{"compound": "YMn3Hf3Ge6", "space_group": "P6mm", "method": "r²SCAN", "remark": "doubtful: it relaxed to a cell whose proportions differ from the given one's by over 8%", "V/N [Å3/atom]": 18.8}
{"compound": "Hf3ZrN4", "space_group": "R-3m", "system": "+1% biaxial strain in the (10-10) plane", "method": "SevenNet-l3i5 (machine-learned potential)", "V/N [Å3/atom]": 12.0}
{"compound": "AlGaN₃Y", "space_group": "Imm2", "system": "under biaxial strain of +0.8% in the (001) plane", "method": "PET-OMat-S (machine-learned potential)", "V/N [Å3/atom]": 11.3}
{"compound": "CdMnTe₂", "space_group": "Cm", "system": "under biaxial strain of -0.75% in the (001) plane", "method": "PBEsol", "largest Cd–ligand distance in the first coordination shell [Å]": 2.808, "out-of-plane strain normal to (001) [%]": 0.720}
{"compound": "S₃Sb₂", "system": "sheet, under an in-plane biaxial strain of -0.5%", "method": "PBEsol+D3", "lowest ω_opt(Γ) (< 0 if imaginary) [1/cm]": 59.33}
{"compound": "bronze-phase O₂Ti", "experiment": "O2Ti (anatase, I41/amd): smallest direct gap = 3.5 eV", "method": "GW (G₀W₀@PBE)", "calculated lowest direct band-gap energy E_dir [eV]": 4.639}
{"compound": "NbP", "space_group": "I4₁md", "experiment": "highest zone-centre phonon = 391 cm⁻¹ (single crystal, Raman at room temperature)", "method": "PBEsol", "remark": "without LO-TO splitting", "top zone-centre optical mode [1/cm]": 390}
{"compound": "ReSSe", "space_group": "P-1", "system": "+2% biaxial strain in the (001) plane", "experiment": "unstrained ReSSe (alloy, P-1): optical gap = 1.39 eV (exciton peak in optical absorption)", "method": "LDA (VWN)", "calculated lowest direct band-gap energy E_dir [eV]": 0.936}